rock-salt TiN in Fm-3m by LDA => ωTO(Γ) 553 1/cm
Sc2Co in I4/mcm, tetragonal by optB86b-vdW => formation enthalpy -0.28 eV per atom [experiment: formation enthalpy = -80.09 kJ/mol (powder, direct synthesis calorimetry)]
LaFe4Sb12 in Im-3, cubic by r²SCAN => cohesive energy per atom 3.26 eV per atom
Ta2AlC MAX phase by BEEF-vdW => isotropic modulus of rigidity 125 GPa, aggregate Young's modulus 309 GPa, Poisson's ratio of a randomly oriented polycrystal 0.239, elastic stiffness coefficient c11 342 GPa, elastic stiffness coefficient c12 119 GPa, elastic stiffness coefficient c13 129 GPa [experiment: shear modulus = 121 GPa (211 MAX phase), Young's modulus = 292 GPa (polycrystal, experiment), Poisson's ratio = 0.2 (211 MAX phase)]